{"formula": "CoRuAl2", "sg": "P4/mmm, tetragonal", "case": "SL with (m, n) = (1, 1)", "xc": "DFT-PBEsol", "resistivity ρ at 300 K [μΩ cm]": 9.5}
{"formula": "cubic BAs", "case": "at 12 GPa", "xc": "DFT-PBEsol", "length of lattice vector a [Å]": 4.665, "density [g cm⁻³]": 5.608, "mean NN distance [Å]": 2.020, "smallest first-neighbour distance of boron [Å]": 2.020, "longest B bond length in the first coordination shell [Å]": 2.020, "volume change [%]": -7.064, "observed": "BAs (zincblende, F-43m) at ambient pressure: a = 4.783 Å (single crystal), density = 5.22 g/cm³ (300 K)"}
{"formula": "half-Heusler TiCoSb", "case": "at 4 GPa", "xc": "DFT-PBEsol", "length of lattice vector a [Å]": 5.771, "density [g cm⁻³]": 7.899, "mean NN distance [Å]": 2.499, "smallest first-neighbour distance of antimony [Å]": 2.499, "longest Sb bond length in the first coordination shell [Å]": 2.499, "volume change [%]": -2.385, "observed": "TiCoSb (C1b half-Heusler, F-43m) at ambient pressure: a = 5.883 Å (X-ray powder diffraction)"}
{"formula": "fluorite-type NbH2", "sg": "Fm-3m, cubic", "xc": "DFT (LDA)", "mean atomic volume [Å³/atom]": 7.6, "observed": "volume = 7.92 Å³/atom (diffraction)"}
{"formula": "HfZrCN", "sg": "P4/mmm", "xc": "DFT-PBE", "minimum optical phonon frequency ω_min at the Γ point (imaginary modes negative) [cm^-1]": 181.8}
{"formula": "rutile GeO2", "sg": "P42/mnm, tetragonal", "case": "+3% (100) biaxial strain", "xc": "DFT-PBEsol", "cell parameter along the c axis [Å]": 2.972, "density [g cm⁻³]": 5.975, "mean NN distance [Å]": 1.917, "smallest first-neighbour distance of oxygen [Å]": 1.917, "longest O bond length in the first coordination shell [Å]": 1.922, "perpendicular strain ε_⊥ along the (100) normal [%]": -3.218, "observed": "unstrained GeO2 (P42/mnm): a = 4.407, c = 2.862 Å (powder); unstrained GeO2 (α, tetragonal, P42/mnm): density = 6.239 g/cm³ (293 K)"}
{"formula": "GeC", "sg": "R-3m", "case": "+2.4% uniaxial strain along [0001]", "xc": "DFT-PBEsol", "Voigt–Reuss–Hill shear modulus [GPa]": 128.7, "isotropic Young's modulus in the Voigt–Reuss–Hill (VRH) scheme [GPa]": 298.4, "second-order elastic constant C11 [GPa]": 374.3, "second-order elastic constant C12 [GPa]": 66.34, "second-order elastic constant C13 [GPa]": 20.10}
{"formula": "α-KHF2", "xc": "DFT (LDA)", "conduction-band effective mass [m0]": 0.56}
{"formula": "TiP-type ZrAs", "case": "at 8 GPa", "xc": "r2SCAN+SOC", "density of electronic states g(E) within roughly 0.2 eV on either side of the Fermi level [states/eV per atom]": 0.289}
{"formula": "Ag", "sg": "Fm-3m, cubic", "case": "at 10 GPa", "xc": "SCC-DFTB (tight binding)", "mean atomic volume [Å³/atom]": 17.7, "observed": "Ag (Fm-3m) at ambient pressure: volume = 16.87 Å³/atom (diffraction)"}
{"formula": "cubic ZnS", "case": "+4.5% shear deformation between [001] and [110]", "xc": "Stillinger-Weber (force field)", "strain energy per atom [meV/atom]": 3.194, "τ [GPa]": 1.233}
{"formula": "AlB2-type NbB2", "xc": "DFT-PBEsol", "electron mean free path λ (300 K) [nm]": 7.683}